Ga5AlAs6 (gallium aluminum arsenide) (#156) / AM05 / volume 23.2 Å³/atom
AlBP2 (#38) / LDA / volume 18.5 Å³/atom
BaFe2S4 (barium iron sulfide) (#182), +2% uniaxial deformation along [11-20] / LDA / net magnetic moment 0.00 μB/atom
Na3ScF2Br4 (I4/mmm) / PET-MAD-S 1.6 (machine-learned potential) / lowest optical phonon at the zone centre (negative if imaginary) -55.52 cm⁻¹
AsSbSe2Te (#160) / PBE+D3(BJ) / volume 25.7 Å³/atom
C, atomically thin sheet, uniaxial strain εyy = +1%, y in-plane and ⊥ shortest lattice vector / LCBOP (force field) (remark: without LO-TO splitting) / highest zone-center phonon frequency 1510 cm-1
rutile SnO2 (#136), -1% (001) biaxial strain / PBE0@PBE / theoretical band gap 3.65 eV; vs measured: unstrained SnO2 (P42/mnm): band gap 3.47 eV (298 K)
MnHg2F6 (manganese mercury fluoride) (#136) / r²SCAN / largest spin moment on one atom 4.580 μB
Co3Ag intermetallic (#47), lattice fixed to that of Co3Pd / GGA-PBEsol / mean distance to the nearest neighbour 2.379 Å / mean distance from the Ag site to its 12 nearest neighbours 2.601 Å
WMoS2Se2 (P3m1) / GFN1-xTB (tight binding) / theoretical band gap 0.42 eV; vs measured: WMoS2Se2 (alloy, P63/mmc): optical gap 1.74 eV (nanostructure, UV-Vis absorbance)
hcp Rh (P63/mmc) / GFN1-xTB (tight binding) / bulk modulus 191 GPa; vs measured: Rh (Fm-3m): bulk modulus 270.4 GPa (298 K, isothermal)
YNbO4 (yttrium niobium oxide) (#119), -1.2% (100) biaxial strain / GGA-PBEsol / energy relative to the unstrained cell 4.433 meV/atom / mean in-plane stress, positive in tension -3.912 GPa
Pb3S2Se (P-3m1), +1.5% uniaxial strain along [0001], other dimensions held / GGA-PBE / lowest optical phonon at the zone centre (negative if imaginary) -27.13 cm⁻¹
cubic perovskite PbTiO3 / HSEsol / theoretical smallest direct gap 2.615 eV
wurtzite LiBr (P63mc), -4.5% uniaxial strain along [1-100] / GGA-PBEsol / lowest optical phonon at the zone centre (negative if imaginary) 37.40 cm⁻¹ / mean electronic relative permittivity 2.866 / long-wavelength refractive index (mean over directions) 1.693; vs measured: unstrained LiBr (Fm-3m): electronic permittivity 3.2 (square of refractive index), refractive index 1.784 (at 589.3 nm)
InNi3 intermetallic (#139) / r²SCAN (remark: doubtful) / density of states within about 0.2 eV of the Fermi level 1.050 states/eV per atom
TaTi3Si8 (tantalum titanium silicide) (#25) / SCAN / density of states within about 0.4 eV of the Fermi level 0.304 states/eV per atom
TiWS3Se (P3m1) / GFN1-xTB (tight binding) (remark: without LO-TO splitting) / highest zone-center phonon frequency 408 cm-1
Ga4Al3P7 (gallium aluminum phosphide) (#160), R3m-ordered, unlike-pair fraction 43% / LAK (remark: doubtful: it includes the strain energy of another functional's geometry) / energy relative to the R3m order with 29% unlike pairs 0.379 meV/atom
GdYAs2 (gadolinium yttrium arsenide) (#166) / PET-OMat-S (machine-learned potential) / shear modulus (Hill average) 44.04 GPa / Young's modulus (Hill average) 109.2 GPa / elastic constant C11 125.1 GPa / elastic constant C12 35.37 GPa / elastic constant C13 48.86 GPa / elastic constant C33 112.5 GPa
B2CoNi (P4/mmm) / GGA-PBE / net magnetic moment 0.17 μB/atom
Co2NiSi6 (cobalt nickel silicide) (#139), +2% strain along [110], no Poisson relaxation / GGA-PBE / density of states within about 0.2 eV of the Fermi level 0.263 states/eV per atom / energy relative to the unstrained cell 3.721 meV/atom / uniaxial stress, positive in tension 4.326 GPa
Hf2ZrNbO8 (hafnium zirconium niobium oxide) (#115), -0.75% uniaxial deformation along [110] / r²SCAN / mean transverse strain 0.186 %
CsCoCl3 (cesium cobalt chloride) (#194), magnetic ordering: ferromagnetic / GGA-PBE / density of states within about 0.2 eV of the Fermi level 0.774 states/eV per atom / spin polarisation near the Fermi level -99.96 % / largest spin moment on one atom 2.442 μB; vs measured: CsCoCl3 (P63/mmc): ordered moment 3.11 μB (single crystal, for Co, neutron diffraction)
IrPt3Ni4Si8 (iridium platinum nickel silicide) (#6) / SevenNet-0 (machine-learned potential) / shear modulus (Hill average) 34.72 GPa / Young's modulus (Hill average) 96.31 GPa / Poisson's ratio (Hill average) 0.387 / longitudinal speed of sound in a polycrystal 4.509 km/s / transverse speed of sound in a polycrystal 1.935 km/s / elastic Debye temperature 271.1 K
TaWSSe3 (#156), +0.75% (0001) biaxial strain / LDA / density of states within about 0.2 eV of the Fermi level 0.445 states/eV per atom
GaAlNP (#25) / GGA-PBE (remark: without LO-TO splitting) / highest zone-center phonon frequency 547 cm-1
GePbCSn (#25) / AM05 / density of states within about 0.2 eV of the Fermi level 0.345 states/eV per atom / mean Fermi velocity 6.457 10⁵ m/s
SiO2 (P6222), +1.6% biaxial strain in the (11-20) plane / GGA-PBE (remark: doubtful) / hole mass (harmonic mean over directions) 2.886 m_e / energy relative to the unstrained cell 4.477 meV/atom
monoclinic Li2MnO3, +3% (001) biaxial strain / mBJ / largest spin moment on one atom 2.564 μB; vs measured: Li2MnO3 (C2/m): ordered moment 2.29 μB (for Mn, roughly, at 10 K, by neutron diffraction, on a single crystal)
ordered InGa0.5Al0.5O3 (#187), +1% (0001) biaxial strain / r²SCAN (remark: without LO-TO splitting) / highest zone-center phonon frequency 746 cm-1
InSe (indium selenide), atomically thin sheet, +1.5% in-plane biaxial strain / TPSS / ionization energy 5.95 eV